Calculated properties

When L12 Fe3Ga (+3% [001] uniaxial strain) is calculated with WC, the electronic density of states near the Fermi level (within about 0.2 eV) is 0.538 states/eV per atom, the ⟨vF⟩ is 2.648 10⁵ m/s, the spin polarization near the Fermi level is -10.16 % and the largest single-site spin moment (m_max) is 2.346 Bohr magnetons. In the lab, unstrained Fe3Ga (Fm-3m) shows an ordered moment of 1.5 μB (for Fe, 298 K, site A).
When PbRuO3 [Pm-3m] (at 10 GPa) is calculated with HSE06, the largest single-site spin moment (m_max) is 1.087 Bohr magnetons.
When Hf2Ta3C5 [R-3m] (+2% (0001) biaxial strain) is calculated with LDA, the electronic density of states near the Fermi level (within about 0.2 eV) is 0.287 states/eV per atom.
When CaTiO3 [Pm-3m] (on the lattice of CaSnO3) is calculated with GW (G0W0@LDA), the computed min. direct gap is 3.563 eV. Experiment gives unstrained CaTiO3 (orthorhombic perovskite, Pnma) a smallest direct gap of 3.5 eV (Gamma-Gamma, approximate).
When hexagonal Ni2In [P63/mmc] is calculated with SevenNet-0 (machine-learned potential), the atomic volume is 14.0 A^3/atom. When Ni2In (P63/mmc) is measured, the volume is 12.97 Å³/atom (diffraction).
When HfMoSi [Pnma] is calculated with PET-MAD-S 1.6 (machine-learned potential), the atomic volume is 16.5 A^3/atom.
We ran r2SCAN on NiAs-type RhBi and found that its electronic density of states near the Fermi level (within about 0.2 eV) is 0.580 states/eV per atom and its ⟨vF⟩ is 6.671 10⁵ m/s.
We ran r2SCAN on HfWO5 [Pmma] (under an applied pressure of 10 GPa) and found that its atomic volume is 12.0 A^3/atom.
When Cu2CoSn [Fm-3m] is calculated with TPSS, the net magnetic moment μ is 0.34 μ_B/atom.
We ran PW91 on manganese thiogallate [I-4] and found that its largest single-site spin moment (m_max) is 4.498 Bohr magnetons.
We ran WC on AgCu3O2 [Cmce] (-1% [100] uniaxial strain) and found that its computed min. direct gap is 0.459 eV.
When Li4SrN2 [I41/amd] (-1% (001) biaxial strain) is calculated with PET-MAD-S 1.6+D3(BJ) (machine-learned potential), the E(ε) − E(0) is 1.122 meV atom⁻¹ and the average in-plane stress (σxx + σyy)/2 (tensile > 0) is -1.350 GPa.